AlPb3 (Pm-3m, cubic) by LAK -> Hill shear modulus 6.67 GPa, E_Hill 18.78 GPa, Γ-point frequency of the computational cell's topmost phonon branch 60.46 1/cm, Hill-averaged Poisson ratio 0.408, longitudinal sound velocity v_l (polycrystalline) 2.231 km s⁻¹, polycrystalline transverse sound velocity 0.878 km s⁻¹
ZnSiN2 (R3m) by PET-MAD-S 1.6+D3(BJ) (machine-learned potential) -> Hill shear modulus 100.6 GPa, E_Hill 257.0 GPa, elastic modulus C11 356.0 GPa, elastic modulus C12 115.3 GPa, elastic modulus C13 99.91 GPa, elastic modulus C33 387.3 GPa
Li4Si3GeO10 (P1, triclinic) by rigid-ion Morse (force field) -> Hill shear modulus 39.55 GPa, E_Hill 100.6 GPa, Γ-point frequency of the computational cell's topmost phonon branch 1017 1/cm, mixing energy relative to Li2Si2O5 and Li2Ge2O5 in the Ccc2 structure 3.054 meV/atom, Hill-averaged Poisson ratio 0.272, longitudinal sound velocity v_l (polycrystalline) 6.885 km s⁻¹
K3RbTa4O12 (C2, monoclinic) by SevenNet-l3i5 (machine-learned potential) -> Hill shear modulus 27.49 GPa, E_Hill 72.72 GPa, Γ-point frequency of the computational cell's topmost phonon branch 850.8 1/cm, mixing energy relative to RbTaO3 and KTaO3 in the C2/m structure -0.163 meV/atom, Hill-averaged Poisson ratio 0.323, longitudinal sound velocity v_l (polycrystalline) 4.330 km s⁻¹
TaNbP2 (Cm) by PET-OMat-S (machine-learned potential) -> Hill shear modulus 111.7 GPa, E_Hill 281.7 GPa, Hill-averaged Poisson ratio 0.261, longitudinal sound velocity v_l (polycrystalline) 6.308 km s⁻¹, polycrystalline transverse sound velocity 3.585 km s⁻¹, Debye temperature Θ_D from the average sound velocity 470.4 K
Sn2TiSiO8 (Pm, monoclinic) by MACE-MPA-0 (machine-learned potential) -> Hill shear modulus 102.3 GPa, E_Hill 261.6 GPa, Γ-point frequency of the computational cell's topmost phonon branch 805.0 1/cm
Sc3In2GaN6 (R3, rhombohedral) by MACE-MPA-0 (machine-learned potential) -> Hill shear modulus 46.90 GPa, E_Hill 124.0 GPa, Γ-point frequency of the computational cell's topmost phonon branch 539.2 1/cm, mixing energy relative to ScInN2 and ScGaN2 in the P3m1 structure -8.116 meV/atom, Hill-averaged Poisson ratio 0.322, longitudinal sound velocity v_l (polycrystalline) 5.988 km s⁻¹
bcc strontium by PET-OMAD-S (machine-learned potential) -> Hill shear modulus 8.05 GPa, E_Hill 19.63 GPa, elastic modulus C11 15.67 GPa, elastic modulus C12 9.59 GPa, elastic modulus C44 15.09 GPa, Hill-averaged Poisson ratio 0.218; vs observed: Sr (Fm-3m): shear modulus 6.03 GPa; Sr (fcc, Fm-3m): Young's modulus 16 GPa, Poisson's ratio 0.28 (polycrystal, derived from measured elastic moduli)
Ca4PSbO (I4mm) by MACE-MPA-0 (machine-learned potential) -> Hill shear modulus 34.36 GPa, E_Hill 82.91 GPa, elastic modulus C11 95.10 GPa, elastic modulus C12 31.79 GPa, elastic modulus C13 20.30 GPa, elastic modulus C33 89.87 GPa
aluminum tantalate (AlTaO4) (C2/m, monoclinic) by PBEsol -> Hill shear modulus 82.11 GPa, E_Hill 215.8 GPa, Hill-averaged Poisson ratio 0.314, longitudinal sound velocity v_l (polycrystalline) 6.882 km s⁻¹, polycrystalline transverse sound velocity 3.584 km s⁻¹, Debye temperature Θ_D from the average sound velocity 524.9 K
Ta2NbSi6 (C222, orthorhombic) by SevenNet-0 (machine-learned potential) -> Hill shear modulus 63.69 GPa, E_Hill 169.8 GPa
K2NaSbS4 (I-42m) by SevenNet-l3i5 (machine-learned potential) -> Hill shear modulus 3.44 GPa, E_Hill 9.62 GPa, Γ-point frequency of the computational cell's topmost phonon branch 362.0 1/cm, Hill-averaged Poisson ratio 0.397, longitudinal sound velocity v_l (polycrystalline) 2.795 km s⁻¹, polycrystalline transverse sound velocity 1.153 km s⁻¹
HgZn2S2Se (P3m1, trigonal) by PBE -> Hill shear modulus 21.85 GPa, E_Hill 58.03 GPa, elastic modulus C11 81.24 GPa, elastic modulus C12 40.17 GPa, elastic modulus C13 37.78 GPa
In3Al2P5 (I-4m2, tetragonal) by PET-OMAD-S (machine-learned potential) -> Hill shear modulus 34.37 GPa, E_Hill 88.96 GPa, elastic modulus C11 126.1 GPa, elastic modulus C12 34.06 GPa, elastic modulus C13 56.85 GPa, elastic modulus C33 101.2 GPa
Si4Ge3C (P-43m, cubic) by PET-OMat-S (machine-learned potential) -> Hill shear modulus 50.61 GPa, E_Hill 128.1 GPa, mixing energy relative to SiGe and SiC in the F-43m structure 251.9 meV/atom, Hill-averaged Poisson ratio 0.266, theoretical Vickers hardness (H_v, empirical model) 7.642 GPa, longitudinal sound velocity v_l (polycrystalline) 6.415 km s⁻¹
Al6Sb4AsP (C222) by MACE-MPA-0+D3(BJ) (machine-learned potential) -> Hill shear modulus 28.23 GPa, E_Hill 74.48 GPa, Γ-point frequency of the computational cell's topmost phonon branch 361.2 1/cm, mixing energy relative to Al3Sb2P and Al3Sb2As in the I-4m2 structure -0.786 meV/atom
Na3Ag2Cl5 (C2/m, monoclinic) by PBE -> Hill shear modulus 10.19 GPa, E_Hill 27.48 GPa, Hill-averaged Poisson ratio 0.348, longitudinal sound velocity v_l (polycrystalline) 3.585 km s⁻¹, polycrystalline transverse sound velocity 1.732 km s⁻¹
Ce4IrRuFe2Si4 (I-42m, tetragonal) by SevenNet-l3i5 (machine-learned potential) -> Hill shear modulus 31.71 GPa, E_Hill 84.07 GPa, Γ-point frequency of the computational cell's topmost phonon branch 379.1 1/cm, mixing energy relative to Ce2RuFeSi2 and Ce2IrFeSi2 in the P-4m2 structure 0.012 meV/atom
Sc2Ge2S5 (P-3m1) by rVV10 -> Hill shear modulus 24.13 GPa, E_Hill 61.69 GPa, elastic modulus C11 110.1 GPa, elastic modulus C12 32.58 GPa, elastic modulus C13 21.93 GPa, elastic modulus C33 63.12 GPa
N-phase sodium niobate by MACE-MPA-0 (machine-learned potential) -> Hill shear modulus 40.47 GPa, E_Hill 106.6 GPa, elastic modulus C11 179.6 GPa, elastic modulus C12 65.54 GPa, elastic modulus C13 55.17 GPa, elastic modulus C33 166.0 GPa
Sn3S5Se (P3m1, trigonal) by SevenNet-l3i5+D3(BJ) (machine-learned potential) -> Hill shear modulus 18.86 GPa, E_Hill 48.04 GPa, elastic modulus C11 110.0 GPa, elastic modulus C12 41.90 GPa, elastic modulus C13 15.03 GPa, elastic modulus C33 29.99 GPa
LuYPCl (R3m, rhombohedral) by PET-OMAD-S (machine-learned potential) (remark: doubtful: it relaxed to a cell whose proportions differ from the given one's by over 8%) -> Hill shear modulus 25.64 GPa, E_Hill 65.13 GPa, elastic modulus C11 91.01 GPa, elastic modulus C12 22.26 GPa, elastic modulus C13 32.04 GPa, elastic modulus C33 70.92 GPa
CoNiGeSi (Pmc21, orthorhombic) by SevenNet-0 (machine-learned potential) -> Hill shear modulus 41.87 GPa, E_Hill 115.6 GPa, Hill-averaged Poisson ratio 0.381, longitudinal sound velocity v_l (polycrystalline) 5.505 km s⁻¹, polycrystalline transverse sound velocity 2.418 km s⁻¹, Debye temperature Θ_D from the average sound velocity 348.8 K
FeCo4 (C2/m) by PET-OMat-S (machine-learned potential) -> Hill shear modulus 78.37 GPa, E_Hill 204.3 GPa
Sc2InN3 (I4/mmm) by PBE -> Hill shear modulus 122.1 GPa, E_Hill 299.8 GPa, elastic modulus C11 373.1 GPa, elastic modulus C12 68.41 GPa, elastic modulus C13 117.1 GPa, elastic modulus C33 298.2 GPa
Cd4ZnSe5 (Cm, monoclinic) by Stillinger-Weber (force field) -> Hill shear modulus 30.96 GPa, E_Hill 78.46 GPa, Γ-point frequency of the computational cell's topmost phonon branch 304.8 1/cm, Hill-averaged Poisson ratio 0.267, longitudinal sound velocity v_l (polycrystalline) 4.143 km s⁻¹, polycrystalline transverse sound velocity 2.336 km s⁻¹
Mg2Zn3O5 (R3m, rhombohedral) by MACE-MPA-0 (machine-learned potential) -> Hill shear modulus 44.75 GPa, E_Hill 119.9 GPa, elastic modulus C11 202.3 GPa, elastic modulus C12 93.27 GPa, elastic modulus C13 77.33 GPa, elastic modulus C33 219.6 GPa
TaNbV4N6 (Amm2, orthorhombic) by PET-OMAD-S (machine-learned potential) -> Hill shear modulus 187.8 GPa, E_Hill 469.6 GPa, Γ-point frequency of the computational cell's topmost phonon branch 745.8 1/cm, mixing energy relative to TaNb5N6 and TaV5N6 in the P-62m structure 17.45 meV/atom, Hill-averaged Poisson ratio 0.251, longitudinal sound velocity v_l (polycrystalline) 8.114 km s⁻¹
PdIr3Co6 (Pm, monoclinic) by SevenNet-0 (machine-learned potential) -> Hill shear modulus 68.32 GPa, E_Hill 185.6 GPa, Γ-point frequency of the computational cell's topmost phonon branch 273.4 1/cm, mixing energy relative to Ir2Co3 and Pd2Co3 in the R-3m structure 13.40 meV/atom
SiGeO4 (C2221) by PBE+D3(BJ) -> Hill shear modulus 27.99 GPa, E_Hill 55.48 GPa
zinc-blende boron phosphide by SevenNet-l3i5 (machine-learned potential) -> Hill shear modulus 54.54 GPa, E_Hill 144.6 GPa, elastic modulus C11 189.6 GPa, elastic modulus C12 112.1 GPa, elastic modulus C44 68.56 GPa, Hill-averaged Poisson ratio 0.325; vs observed: shear modulus 157 GPa (polycrystal, derived from nanoindentation modulus and X-ray bulk modulus), Young's modulus 324 GPa, C11 354 GPa (single crystal, picosecond interferometry at room temperature), C12 100 GPa (zincblende, 298 K, Brillouin scattering), C44 160 GPa (293 K), Poisson's ratio 0.19
Cd3ZnSe3S (Pm, monoclinic) by PBE -> Hill shear modulus 17.96 GPa, E_Hill 48.03 GPa, mixing energy relative to Cd3ZnSe4 and Cd3ZnS4 in the Pmm2 structure 2.878 meV/atom